GGA-PBEsol gives Nb₆FeSb₂ (P6̄2m, No. 189) (on the lattice of Zr6FeSb2) a calculated electronic band gap of 0.00 eV.
HSE predicts that Ni₂Cu₂In₅Bi (P3m1, No. 156) has a calculated electronic band gap of 0.00 eV.
As measured, unstrained TaB (Cmcm) has a band gap of 0 eV (a metal, no gap). GGA-PBEsol predicts that CrB-type tantalum monoboride (-0.5% biaxial strain in the (001) plane) has a calculated electronic band gap of 0.00 eV.
HSE gives Au₂GaSn₂ (Cmc2₁, No. 36) (-1.2% uniaxial strain along [010]) a calculated electronic band gap of 0.00 eV.
DFT-LDA predicts that NbPd₂ (Immm, No. 71) (+1.2% biaxial strain in the (001) plane) has a calculated electronic band gap of 0.00 eV.
BEEF-vdW predicts that MnNi₄ (I4/m, No. 87) has a calculated electronic band gap of 0.00 eV.
SG4 gives Ba4Ni (Fdd2) a calculated electronic band gap of 0.00 eV.
TASK predicts that hexachlorobenzene (C₆Cl₆) (+1% biaxial strain in the (100) plane) has a calculated electronic band gap of 4.31 eV.
HSE03 predicts that MgSnSe₂ (P6̄m2, No. 187) has a calculated electronic band gap of 0.00 eV.
GW (G0W0@HSE06) gives Ga₂InPAs₂ (Imm2, No. 44) a calculated electronic band gap of 1.63 eV.
In the lab, InP (P63mc) shows a band gap of 1.42 eV (nanostructure, 300 K, photoluminescence). HSE predicts that wurtzite InP (P63mc) (+0.75% shear strain between [0001] and [1-100]) has a calculated electronic band gap of 1.47 eV.
GGA-PBEsol gives TiFe3Cd2 (P4/mmm) a calculated electronic band gap of 0.00 eV.